Within r2SCAN+rVV10, MnPtSb (F-43m) is found to have a net moment of 1.39 μB per atom. In the lab, MnPtSb (F-43m) shows a saturation moment per atom of 1.38 μB.
MnSb (P63/mmc) was studied in WC, where its net moment equals 1.42 μB per atom. In the lab, it shows a net moment of 1.8 μB/atom.